Computed values

GeO (germanium monoxide) (P2_1/m)
functional: hybrid DFT (HSE06)
calculated band gap: 2.81 eV

CdHg4Te5 (Imm2)
functional: Stillinger-Weber (force field)
remark: without LO-TO splitting
ω_max(Γ): 192 cm-1
experimental value: Hg0.8Cd0.2Te (alloy, F-43m): highest zone-centre phonon 153.7 cm⁻¹ (film, 30 K, far-infrared reflectivity)

Lu2Sn2O7 (lutetium stannate) (C2/m)
functional: DFT (r2SCAN)
m_e*: 0.40 m₀

HfMo2O (Cmmm)
functional: DFT (r2SCAN)
ΔH_f: -0.68 eV/atom

ordered Si0.5Ge0.25Sn0.25 (P3m1), under 1 GPa pressure
functional: PET-OMat-S (machine-learned potential)
V/N: 24.3 Å^3/atom

Ca2SCl2 (P-3m1)
functional: rVV10
calculated band gap: 3.53 eV

Ta3Pd (Pm-3n)
functional: DFT-PBEsol
B_0: 223 GPa

MgZn7O8 (P3m1), +1.5% biaxial strain in the (0001) plane
functional: DFT-PBEsol
remark: doubtful
average electronic part of the relative permittivity: 4.772
long-wavelength refractive index n_∞ averaged over polarisation directions: 2.185

Ti4PtZn (Cmmm)
functional: PET-OMAD-S (machine-learned potential)
V/N: 15.6 Å^3/atom

Ti3FeAl4 (P4/mmm), on the lattice of Mn3FeAl4
functional: DFT (r2SCAN)
remark: doubtful: it relaxed to a cell whose proportions differ from the given one's by over 8%; without LO-TO splitting
ω_max(Γ): 473 cm-1

Ni6SnPb (Cmmm)
functional: hybrid DFT (HSE06)
calculated band gap: 0.00 eV

Lu6In3PN2 (C2/m)
functional: vdW-DF2
remark: doubtful: it includes the strain energy of another functional's geometry
ΔH_f: -0.89 eV/atom

CaS3 (calcium trisulfide) (P-42_1m)
functional: optB88-vdW
V/N: 20.4 Å^3/atom

Hf3ZrC (Pm-3m)
functional: DFT (LDA)
ΔH_f: -0.29 eV/atom

Mg3Y3CuSi2 (P-62m)
functional: PET-OMat-S (machine-learned potential)
remark: without LO-TO splitting
ω_max(Γ): 297 cm-1

SnGe (P63mc), +0.5% uniaxial strain along [0001]
functional: HSEsol
density of states within about 0.2 eV of the Fermi energy: 0.009 states/eV per atom